When AuPt3 [Pmmm, orthorhombic] (fixed RhPt3 cell) is calculated with rMS-RPBEl, the N(E) within ~0.2 eV of E_F is 1.277 states/eV per atom and the average electron speed at the Fermi level is 3.517 10⁵ m/s.
We ran DFT-r2SCAN on TiIr [Cmcm] and found that its volume per atom is 15 Å^3/atom. Experiment gives TiIr (P4/mmm) a volume of 14.74 Å³/atom (diffraction).
We ran DFT-HSE06 on LiZn2GaO4 [I-42m] (on the lattice of LiZn2AlO4) and found that its calculated E_g (direct) is 3.664 eV.
We ran DFT-PBEsol on HfCdZn4 [P4/mmm, tetragonal] and found that its frequency of the lowest Γ-point optical mode (negative values denote imaginary frequencies) is 59.32 cm-1.
When cinnabar-phase CdTe (-0.5% [1-100] uniaxial strain) is calculated with DFT-r2SCAN, the volume per atom is 31 Å^3/atom. Experiment gives unstrained CdTe (F-43m) a volume of 34.01 Å³/atom (diffraction).
We ran PET-OMat-S (machine-learned potential) on La2AsTe [P4/mmm, tetragonal] and found that its G_VRH is 30.55 GPa, its isotropic Young's modulus in the Voigt–Reuss–Hill (VRH) scheme is 78.50 GPa, its C11 is 100.1 GPa, its C12 is 64.28 GPa, its C13 is 17.26 GPa and its C33 is 149.5 GPa.
When Mg4ZnCdS6 [C2/m, monoclinic] (pressure: 10 GPa) is calculated with DFT-r2SCAN, the calculated electronic band gap is 2.3 eV.
We ran DFT (LDA) on AlPSiS [P3m1] and found that its static ε_r is 9.
When RuRhCdSn [F-43m, cubic] is calculated with PET-OMat-S (machine-learned potential), the volume per atom is 17 Å^3/atom.
We ran DFT (LDA) on KBaHf2O6 [Fm-3m] and found that its N(E) within ~0.2 eV of E_F is 0.579 states/eV per atom.
We ran optB88-vdW on AsSb3STe5 [R3m, rhombohedral] and found that its formation energy is -0.1 eV per atom.
When RuCo3Al4 [P4/mmm] is calculated with OFR2, the N(E) within ~0.2 eV of E_F is 0.358 states/eV per atom.
We ran r2SCAN+D3(BJ) on ScSb2Se2S2Br [C2/m] (+2% uniaxial strain along [010], other dimensions held) and found that its frequency of the lowest Γ-point optical mode (negative values denote imaginary frequencies) is 40.47 cm-1.
We ran DFT (LDA) on KInS2 [P3m1, trigonal] and found that its hole conductivity effective mass (directional harmonic mean) is 0.871 m_e.
We ran MACE-MPA-0 (machine-learned potential) on SrPbHf2O6 [Imm2, orthorhombic] (-2% [001] uniaxial strain) and found that its strain energy per atom is 3.935 meV/atom and its uniaxial stress σ (positive in tension) is -4.469 GPa.
We ran PET-OMAD-S (machine-learned potential) on In2PBi [I-42d, tetragonal] and found that its frequency of the lowest Γ-point optical mode (negative values denote imaginary frequencies) is 29.76 cm-1.
When Na2AgTlBr3Cl3 [P1, triclinic] is calculated with DFT-r2SCAN, the length of lattice vector a is 6.999 Å, the lattice constant b is 7.086 Å, the crystallographic density D_x is 4.268 g cm⁻³ and the ⟨d_NN⟩ is 2.700 Å.
We ran DFT (LDA) on Zr2InAlC [P4/mmm, tetragonal] and found that its calculated electronic band gap is 0.0 eV.
We ran DFT-HSE06 on Sn5Ge2Si3 [Imm2] (-2.4% biaxial strain in the (100) plane) and found that its calculated electronic band gap is 0.0 eV.
When MgY2SiO6 [R-3, rhombohedral] is calculated with DFT-PBEsol, the G_VRH is 73.85 GPa, the isotropic Young's modulus in the Voigt–Reuss–Hill (VRH) scheme is 194.1 GPa, the C11 is 320.7 GPa, the C12 is 128.2 GPa, the C13 is 81.98 GPa and the C33 is 338.9 GPa.
When Mg2Zn2S3Se [P3m1] (-1% uniaxial strain along [11-20]) is calculated with DFT-r2SCAN, the static ε_r is 8.
We ran DFT-PBEsol on ordered Sn0.125Si0.875 [I-42m, tetragonal] (pressure: 1 GPa) and found that its frequency of the lowest Γ-point optical mode (negative values denote imaginary frequencies) is 98.35 cm-1, its mean phonon thermal conductivity κ_ph at a temperature of 300 K is 33.53 W/m·K, its phonon thermal conductivity perpendicular to the c-axis at 300 K is 35.59 W/m·K, its lattice thermal conductivity parallel to c (300 K) is 29.41 W/m·K and its directionally averaged lattice thermal conductivity at 300 K without isotope scattering is 35.99 W/m·K.
We ran DFT-r2SCAN on VNi [P21/m, monoclinic] and found that its volume per atom is 12 Å^3/atom.
We ran PET-MAD-S 1.6 (machine-learned potential) on Ti4Pd [I4/mmm, tetragonal] (remark: without LO-TO splitting) and found that its ω_max(Γ) is 286 cm-1.